| Formula | Symmetry | Case | experiment | Functional | Result |
|---|---|---|---|---|---|
| trigonal MoWS2Te2 | P3m1, #156 | Bi-on-Te substitution (BiTe) (next to 3 Mo), 1 in 8 | - | PBE+D3(BJ) | lattice parameter a 3.326 Å; unit-cell edge length c 12.76 Å; mean dopant-site bond length (CN = 3) 2.890 Å; relative change in volume per atom 0.173 % |
| TaMoSe4 | P-6m2 | neutral Ta vacancy, 24-atom cell | - | r2SCAN meta-GGA | density of states within about 0.4 eV of the Fermi energy 0.281 states/eV per atom |
| tetragonal PbZnCu2S4 | I-4, #82 | neutral vacancy on the Zn sublattice (VZn), 32-atom cell, from the pure elements | - | DFT (PBEsol) | defect formation energy 2.3 eV |
| orthorhombic Ni2GeSi | Pmn2_1, #31 | - | - | DFT (PBE) | formation energy from the elements -0.4 eV atom⁻¹ |
| rhombohedral PdFe (10-10) surface | R-3m, #166 | 6.2 Å film | - | DFT (PBEsol) | density of states within about 0.2 eV of the Fermi energy 0.904 states/eV per atom; spin polarization around the Fermi energy -66.43 %; largest local spin magnetic moment μ_spin 3.020 μ_B |
| alpha-GeSe | Pnma, #62 | two-dimensional (2D) nanosheet, 4 layers | GeSe (Pnma): smallest direct gap = 1.52 eV (nanostructure, 4 layers, diffuse reflectance) | rev-vdW-DF2 | calculated minimum direct band gap 0.873 eV |
| monoclinic SnGe2Si3N8 | C2, #5 | neutral vacancy on the N sublattice (VN) (site 3 of 4), 28-atom cell | - | DFT (PBEsol) | calculated maximum bandgap in the neighbourhood of the Fermi energy 0.665 eV; calculated occupied-unoccupied gap 0.000 eV |
| rhombohedral Zn2AsBr (11-20) surface | R3m, #160 | 8.1 Å film | - | DFT-LDA | E_surf 0.3 J/m^2 |
| Bi2Se3 | - | two-dimensional (2D) nanosheet, under +1% of biaxial strain in its plane | - | DFT (PBE) | lattice parameter a 4.221 Å; vertical distance between the top and bottom atoms 6.973 Å |
| Hf2P3I3 | Pm | - | - | PBE+D3(BJ) | lattice parameter a 5.870 Å; cell length b 3.805 Å; unit-cell edge length c 9.086 Å; ∠(a, c) of the conventional cell 96.84 deg |
| monoclinic ZrHfS2Te2 | Pm, #6 | As-on-S substitution (AsS) (site 2 of 4), 12.5% As | - | r2SCAN+D3(BJ) | lattice parameter a 6.578 Å; cell length b 3.766 Å; unit-cell edge length c 13.08 Å; mean dopant-site bond length (CN = 3) 2.604 Å; relative change in volume per atom -0.264 % |
| HfTiRuCu | P4mm | (110) surface, 4.4 Å film | - | DFT (PBEsol) | density of states within about 0.2 eV of the Fermi energy 0.848 states/eV per atom |